rhombohedral perovskite LaAlO3
functional: BLYP
C33: 340 GPa
C44: 102 GPa
C66: 102 GPa
measured: C33 411 GPa (Brillouin scattering and ultrasound), C44 121 GPa (Brillouin scattering and ultrasound), C66 93 GPa (Brillouin scattering and ultrasound)

Na2SO3 [P-3]
functional: r2SCANh
lattice parameter a: 5.436 angstrom
unit-cell parameter c: 6.040 angstrom
measured: a = 5.459, c = 6.165 Å

D88 Zr5Si3
functional: r2SCAN-L
E_f: -0.8 eV/atom
measured: formation enthalpy -614.2 kJ/mol (hexagonal)

tetragonal BaCuSF [P4/nmm]
functional: vdW-DF-cx
average volume per atom: 18 Å^3/atom

SnGeS3 [P21/c]
functional: OFR2
lattice parameter a: 7.343 angstrom
lattice parameter b: 10.191 angstrom
unit-cell parameter c: 6.821 angstrom
β angle: 105.14 degrees
measured: b = 10.22, c = 6.873 Å (on the paper's own axes)

kesterite Cu2ZnGeS4
functional: RPBE
lattice parameter a: 5.430 angstrom
unit-cell parameter c: 10.767 angstrom
measured: a = 5.342, c = 10.51 Å (X-ray diffraction)

tetragonal calcium tungsten oxide CaWO4 [I4_1/a]
functional: PBEsol
lattice parameter a: 5.223 angstrom
unit-cell parameter c: 11.254 angstrom
measured: a = 5.257, c = 11.372 Å (scheelite)

rhombohedral Bi2Se3 [R-3m]
functional: rev-vdW-DF2
E_f: -0.4 eV/atom
measured: formation enthalpy -33.5 kcal/mol (298 K, high-temperature calorimetry)

tetragonal Fe-Ga compound FeGa3 [P4_2/mnm]
functional: PET-OMATPES (a learned potential that was trained on r2SCAN), at its own relaxed structure and not DFT's
E_f: -0.1 eV/atom
measured: formation enthalpy -99.2 kJ/mol (powder, 298 K, direct synthesis calorimetry)

cubic potassium fluoride KF [Fm-3m], on the r2SCAN structure
functional: DD-r2SCANH
theoretical bandgap energy: 12.2 eV
measured: band gap 10.8 eV

tetragonal Re-Al compound Re2Al [I4/mmm]
functional: revPBE+D3
lattice parameter a: 2.967 angstrom
unit-cell parameter c: 9.496 angstrom
measured: a = 2.98, c = 9.58 Å (powder)

tetragonal BaCuTeF [P4/nmm]
functional: BLYP
average volume per atom: 25 Å^3/atom

tetragonal rubidium tin bromide RbSn2Br5 [I4/mcm]
functional: r2SCAN+D4
average volume per atom: 34 Å^3/atom

γ-Ge3N4 [Fd-3m]
functional: revPBE+D3
bulk modulus B: 228 GPa
measured: bulk modulus 295 GPa (powder, high-pressure equation of state)

1T-TiS2 [P-3m1]
functional: PBEsol
E_f: -1.4 eV/atom
measured: formation enthalpy -1.4064 eV/atom (A (low-temperature solid), 298 K)

tephroite (Mn2SiO4)
functional: optB88-vdW
longitudinal wave velocity v_l: 6.60 km/s
v_T: 3.24 km/s
T_D: 475 K
measured: longitudinal speed of sound 6.99 km/s (300 K, isotropic average, from elastic constants), transverse speed of sound 3.636 km/s (olivine, single crystal, 298 K, Hill average of single-crystal constants, resonance), Debye temperature 535 K (300 K, from elastic constants, derived from measured elastic moduli at T)

rock-salt CoO [Fm-3m]
functional: PBE+D3
remark: D3 may have made this false; without LO-TO splitting
highest phonon wavenumber at q = 0 (without LO–TO splitting): 315 1/cm
measured: highest zone-centre phonon 336 cm⁻¹ (at room temperature, by infrared reflectivity, on a single crystal)

LiCrGe2O6 [P21/c]
functional: RPBE
C33: 141 GPa
C44: 54.3 GPa
C66: 61.7 GPa

cubic copper cadmium titanium oxide Cu3CdTi4O12 [Im-3], on the r2SCAN+rVV10 structure
functional: HSE06
remark: on the structure from r²SCAN+rVV10
ε_inf: 6.00

ScAu2 [I4/mmm]
functional: PET-MAD (a learned potential that was trained on r2SCAN), at its own relaxed structure and not DFT's
average volume per atom: 18 Å^3/atom

YSAG (Y3Sc2Al3O12)
functional: r2SCAN
average volume per atom: 12 Å^3/atom
measured: volume 11.55 Å³/atom (diffraction)

inverse spinel MgFe2O4 [Imma]
functional: HSE06+D3
remark: D3 may have made this false; the highest of several in any direction
ν_LO(Γ): 754 1/cm

CsTmZnTe3 [Cmcm]
functional: vdW-DF3-opt2
remark: 4f levels left out
theoretical bandgap energy: 1.3 eV

C15 Laves phase TaV2
functional: HSE06
magnetization M: 0.2 μ_B/atom

Gd3Ga5O12 [Ia-3d]
functional: revPBE
longitudinal wave velocity v_l: 5.96 km/s
v_T: 3.31 km/s
T_D: 473 K
measured: longitudinal speed of sound 6.393 km/s (garnet, single crystal, 298 K, Hill average of single-crystal constants, adiabatic, ultrasonic pulse), transverse speed of sound 3.528 km/s (garnet, single crystal, 293 K, Hill average of single-crystal constants, adiabatic, ultrasonic pulse), Debye temperature 515 K (garnet, from elastic constants)

orthorhombic Cs2MgGe3Se8 [P2_12_12_1]
functional: LDA
E_f: -0.7 eV/atom

CdI2-type GeI2
functional: PBE
E_f: -0.3 eV/atom
measured: formation enthalpy -88.002 kJ/mol (298 K)

FeOCl [Pmmn]
functional: optB88-vdW
E_f: -1.3 eV/atom
measured: formation enthalpy -408.4 kJ/mol, or -1.411 eV/atom (rhombic, 298 K)

NaCrSi2O6 [C2/c]
functional: revPBE+D3
spin contribution to the Cr magnetic moment: 2.36 μ_B
measured: ordered moment 2.3 μB (for Cr)

tetragonal iron phosphide Fe3P [I-4]
functional: r2SCAN+rVV10
shear modulus (isotropic average): 76.0 GPa
isotropic Young's modulus: 200 GPa
isotropic Poisson's ratio: 0.315
C11: 246 GPa
C12: 177 GPa
C13: 119 GPa

tetragonal calcium aluminum oxide Ca12Al14O33 [I-4]
functional: revPBE+D3
maximum Gamma-point phonon wavenumber with the LO-TO correction: 911 1/cm

Tl4PbTe3 [I4/mcm]
functional: BLYP
lattice parameter a: 9.284 angstrom
unit-cell parameter c: 14.194 angstrom
measured: a = 8.841, c = 13.056 Å (tetragonal, X-ray diffraction)